- BiSbTe3 (P2/m): PBE+D3(BJ) V/N 33 Å^3/atom
- HfZrS6 (Pm): DFT (LDA) V/N 19 Å^3/atom
- beta-cobalt: DFT-PBE (remark: doubtful) V/N 10 Å^3/atom [experimental value: volume = 11.17 Å³/atom (diffraction)]
- In4B4N4As3P (P3m1): DFT-PBEsol V/N 15 Å^3/atom